Simulation summary

NbWPt₆ [P4/mmm] / r²SCAN / heat of formation: -0.28 eV/atom
BiNi₂F₉ [P321] / r²SCAN / heat of formation: -2.11 eV/atom
In₃P₂As [Immm] / rSCAN / density of states within about 0.2 eV of the Fermi energy: 0.512 states/eV per atom
Mg₃Zn₃SeTe₅ [P3m1] / r²SCAN / directional harmonic mean hole mass ⟨1/mh*⟩⁻¹: 0.379 m_e
Hf2ReCo3 [P63/mmc] / PET-OMat-S (machine-learned potential) / heat of formation: -0.38 eV/atom
Hg3Zn2S5 [Cm] / EV93 / computed energy band gap: 0.86 eV
Co₆ZrSi₄ [P6̄m2] / PET-OMat-S (machine-learned potential) / cell volume per atom: 12.0 Å^3/atom
SrCuMnGe₂ [F222], F222 configuration / HSEsol (remark: not the ground state; doubtful: it includes the strain energy of another functional's geometry) / configurational energy (I4̄m2 ordering taken as zero): 46.82 meV per atom
YScAu₂Si₂ [P3m1], at p = 4 GPa / WC / density of states within about 0.2 eV of the Fermi energy: 0.444 states/eV per atom
Na4LiI5 [R-3m], -1% biaxial strain in the (11-20) plane / HSE06 / cell volume per atom: 32.3 Å^3/atom
Cs₂CdPbO₄ [P1̄] / r²SCAN / theoretical density: 7.440 g/cc / average nearest-neighbour interatomic distance: 2.430 Å / lattice parameter along the a axis: 7.062 Å / b-axis length: 7.876 Å / length of lattice vector c: 9.331 Å
HfMoS₃Te [P3m1] / rev-vdW-DF2 / cell volume per atom: 21.1 Å^3/atom
Co₇In [Fm3̄m] / MACE-MPA-0 (machine-learned potential) / heat of formation: 0.19 eV/atom
RaSb₂O₆ [P3̄1m] / LAK (remark: doubtful) / directional harmonic mean hole mass ⟨1/mh*⟩⁻¹: 1.917 m_e
elemental nitrogen [C2/m], at p = 1 GPa / HLE16 / conduction-band effective mass: 2.56 m_e
FePbGe [Ima2] / r²SCAN / cell volume per atom: 18.9 Å^3/atom
HfNbCPb [P3̄m1] / PET-OMAD-S (machine-learned potential) / Voigt–Reuss–Hill shear modulus: 67.65 GPa / VRH-averaged elastic modulus E: 173.2 GPa / elastic stiffness c11: 227.9 GPa / elastic stiffness c12: 76.95 GPa / elastic stiffness c13: 92.69 GPa / elastic stiffness c33: 201.8 GPa
PbMnWO₆ [P312], ↑↓↑↓ spin order / r²SCAN / net spin moment: 0.00 μB/atom
β-tungsten diphosphide, +4.5% shear, axes [001] and [100] / OFR2 / density of states within about 0.2 eV of the Fermi energy: 0.177 states/eV per atom / strain energy per atom: 14.74 meV per atom / tangential stress: 7.070 GPa
GdPdSn₂ [P4/nmm] / optPBE-vdW / computed energy band gap: 0.00 eV
Ac₂NOCl [P3m1] / DD-RSH-CAM / computed min. direct gap: 4.157 eV
CaPdCuGa2 [I-4m2], at 10 GPa / vdW-DF-C09 / density of states within about 0.2 eV of the Fermi energy: 0.484 states/eV per atom
NiRuCu₃ [Imm2] / SevenNet-l3i5 (machine-learned potential) / Voigt–Reuss–Hill shear modulus: 51.74 GPa / VRH-averaged elastic modulus E: 142.0 GPa / νH: 0.372 / longitudinal sound speed in the polycrystalline material: 5.155 km/s / isotropic aggregate VS: 2.324 km/s / elastic Debye temperature θD: 339.4 K
In₃ScO₆ [R3̄] / GGA-PBEsol (remark: without LO-TO splitting) / top zone-centre optical mode: 655 cm⁻¹
Pb2CdS2Se [C2/m] / AM05 (remark: doubtful: it includes the strain energy of another functional's geometry) / configurational energy (Imm2 ordering taken as zero): -1.724 meV per atom
NiPdPb₂O₈ [Imm2] / GGA-PBEsol / cell volume per atom: 11.8 Å^3/atom
Ca4Bi2O [I4/mmm] / HLE16 / conduction-band effective mass: 0.30 m_e
La₂Cu₂Se₅ [P4₂/m] / BEEF-vdW / density of states within about 0.4 eV of the Fermi energy: 0.334 states/eV per atom
Cd2Pb2S2SeTe [Amm2], on the lattice of Cd2Hg2S2SeTe / r²SCAN / directional harmonic mean hole mass ⟨1/mh*⟩⁻¹: 0.410 m_e
Cd₃PbS₃Se [P4/mmm] / TM / cell volume per atom: 22.2 Å^3/atom
D019 Fe3Ge [P63/mmc] / GGA-PBEsol / net spin moment: 1.54 μB/atom; vs lab value: net moment = 1.64 μB/atom (give or take 0.09, at 5 K, by vibrating-sample magnetometry, on a polycrystal)
GaAl₄N₅ [Imm2] / GGA-PBEsol / compression modulus: 199 GPa